DFT results

[HSE06] Hf2CN4 (P-3m1, No. 164): calculated band gap = 3.53 eV
[HSE06] LaNiSb (F-43m, No. 216): calculated band gap = 0.74 eV
[HSE06] Ca2C4N4SeS3 (P1, No. 1): calculated band gap = 4.44 eV
[r²SCAN+SOC] WC-type NbN (P-6m2): calculated band gap = 0.00 eV; vs experimental value: NbN (phase not stated): band gap 0 eV (a metal, no gap)
[HSE06] Sr2Ir2InSi (P4mm): calculated band gap = 0.00 eV
[LDA] Ag3AsO4 (R3c, No. 161): calculated band gap = 0.00 eV; vs experimental value: Ag3AsO4 (P-43n): band gap 1.6 eV (powder)
[r²SCAN] Zr2PdNiCu2In2 (P-4m2, No. 115): calculated band gap = 0.00 eV
[r²SCAN+D4] SrMg2PAs (Cm, No. 8): calculated band gap = 1.74 eV
[SCAN0] KHS (I4/m, No. 87): calculated band gap = 5.53 eV
[HSE06] K2TaNbO6 (Cm): calculated band gap = 3.36 eV; vs experimental value: KTa0.5Nb0.5O3 (alloy): band gap 3.6 eV
[HSE12s] TaNb2SiC4 (P3m1, No. 156), P = 4.5 GPa: calculated band gap = 0.00 eV
[HSE06] Zn3SiAl (P63mc, No. 186), constrained to the Zn3GaAl lattice: calculated band gap = 0.00 eV
[evGW@r²SCAN] Zn3Pb3Se5Te (P3m1, No. 156): calculated band gap = 1.03 eV
[HSEsol] HIrS2 (R3m, No. 160): calculated band gap = 2.44 eV
[LDA] Co2NiAl3 (C2/m, No. 12), (001) biaxial strain, ε = -4.5%: calculated band gap = 0.00 eV
[GAM] LaYO2 (R-3m, No. 166): calculated band gap = 0.00 eV
[DD-r²SCANH] Cu2GaAlSe4 (I-4, No. 82), under +1.8% shear between [110] and [001]: calculated band gap = 1.81 eV; vs experimental value: unstrained CuAl0.5Ga0.5Se2 (alloy): band gap 2.21 eV (single crystal, 10 K, from A exciton series, wavelength-modulated reflectivity)
[DD-RSH-CAM] Li4NF (R-3m, No. 166): calculated band gap = 2.79 eV
[HSE06] InAl3P2As2 (Cmm2, No. 35), constrained to the InAl3P2Sb2 lattice: calculated band gap = 1.66 eV
[HSE06] Ti3MoSi2 (P-3m1), on the lattice of Ti3MoAl2: calculated band gap = 0.00 eV
[HSE06] chalcopyrite MgSiAs2 (I-42d), -0.8% biaxial strain in the (100) plane: calculated band gap = 1.79 eV; vs experimental value: unstrained MgSiAs2 (I-42d): optical gap 1.83 eV (at an unstated temperature)
[HSE06] Ba2Cu3O5 (Cmmm, No. 65): calculated band gap = 0.00 eV
[PBEsol] Ta4SiC2Sb (P-6m2, No. 187): calculated band gap = 0.00 eV
[HSE06] LaCaSi4 (I-4m2), on the lattice of SrCaSi4: calculated band gap = 0.00 eV